Computed values

Task: estimate the TPSS result for MgGeN2 (P3m1).
Answer: cell volume per atom 12.0 Å^3/atom

Q: What does PET-OMat-S (machine-learned potential) give for rock-salt NaH (uniaxial [001] strain of +2.4%)?
A: The cell volume per atom is 14.3 Å^3/atom.
When unstrained NaH (Fm-3m) is measured, the volume is 14.53 Å³/atom (diffraction).

Task: estimate the r2SCAN+rVV10 result for PbSiCSn (R3m, No. 160).
Answer: cell volume per atom 19.7 Å^3/atom

Task: estimate the MACE-MPA-0 (machine-learned potential) result for Mn2CuCoGe2 (P-6m2).
Answer: cell volume per atom 13.2 Å^3/atom

Task: estimate the rev-vdW-DF2 result for Sn2BiTaO6 (Pmm2).
Answer: cell volume per atom 16.6 Å^3/atom

Q: What does GFN1-xTB (tight binding) give for SnGeSi6 (Cm, No. 8) (+0.8% (010) biaxial strain)?
A: The cell volume per atom is 23.5 Å^3/atom.

Task: estimate the PET-MAD-S 1.6 (machine-learned potential) result for PdNiAs (P-62m) (+3.6% uniaxial strain along [11-20]).
Answer: cell volume per atom 13.9 Å^3/atom

Task: estimate the PET-OMat-S (machine-learned potential) result for Si (Ia-3).
Answer: cell volume per atom 18.4 Å^3/atom
In the lab, Si (Ia-3) shows a volume of 18.26 Å³/atom (diffraction).

Task: estimate the PBEsol result for β-NaS (P63/mmc, No. 194) (-1.5% (11-20) biaxial strain).
Answer: cell volume per atom 21.1 Å^3/atom
Experimentally, unstrained NaS (R-3m) has a volume of 26.23 Å³/atom (diffraction).

Q: What does rev-vdW-DF2 give for TaGe (F-43m, No. 216)?
A: The cell volume per atom is 24.9 Å^3/atom.

Task: estimate the PET-OMAD-S (machine-learned potential) result for SnCdSe2 (P4/mmm, No. 123) (uniaxial [001] strain of +2.4%).
Answer: cell volume per atom 24.5 Å^3/atom

Task: estimate the PET-MAD-S 1.6 (machine-learned potential) result for HfTi2NbN4 (P4mm) (+1.5% biaxial strain in the (100) plane).
Answer: cell volume per atom 10.7 Å^3/atom